First-principles data

CdI2-type silicon disulfide / HSE06+D3 / volume: 17 Å³/atom; vs lab value: SiS2 (I-42d): volume 21.34 Å³/atom (diffraction)
nitrogen trifluoride (#205) / rev-vdW-DF2 / density: 1.89 g/cm³ / energy above competing phases: -474 meV/atom
potassium auride (#63) / r2SCAN / volume: 32 Å³/atom
CaSiTeO6 (#188), (11-24) facet / r2SCAN / surface energy: 1.1 J/m2
Rb2Se5 (#19) / HSE06 / calculated band gap: 1.6 eV
K3MoO4 (Pnma) / Boltzmann equation in r²SCAN+U / mean width of the phonons, as a share of their frequency, at 300 K by the Boltzmann equation in r2SCAN+U: 9.34 %
InGeS3 (#162) / r²SCAN+rVV10 / net moment: 0.0 μB/atom
wulfenite (PbMoO4) (I41/a) / r²SCAN with independent particles and HSE06's gap / Abbe number: 17.9 / spread of the onset of absorption between polarisations: 0.51 eV / electronic permittivity by independent particles: 5.13 / limiting solar efficiency of a film 500 nm thick: 0.1 % / absorption coefficient at 589 nm: 0.00 per μm
AlIr3Si3 (#92) / r2SCAN / shear modulus: 96 GPa / Young's modulus: 241 GPa
IrRuBaB2 (#119) / r2SCAN / shear modulus: 46 GPa / Young's modulus: 120 GPa
TiBi4 (P4/mcc) / r²SCAN+rVV10 / energy of formation: -0.1 eV/atom
AlBe8CoFeSi (#160) / r²SCAN with the gap of HSE06, with independent particles / film's extinction coefficient k at 365 nm: 2.53 / film's refractive index n at 365 nm: 4.28
GaBeNS (#29) / DD-r²SCANH with spin-orbit coupling / excess of the least direct gap over the band gap by DD-r2SCANH: 0.00 eV
zinc-blende magnesium telluride / HSE06+D3 / calculated least direct gap: 3.52 eV / density: 3.93 g/cm³ / energy above competing phases: 68 meV/atom; vs lab value: band gap 3.67 eV (2 K); MgTe (wurtzite, P63mc): density 3.85 g/cm³
Mg2GaSbN4 (I-4) / r2SCAN / density: 4.77 g/cm³ / energy above competing phases: 11 meV/atom / cohesive energy: 4.05 eV/atom
Sr4La4Al6HfWO24 (C2/m) / r2SCAN / energy of formation: -3.4 eV/atom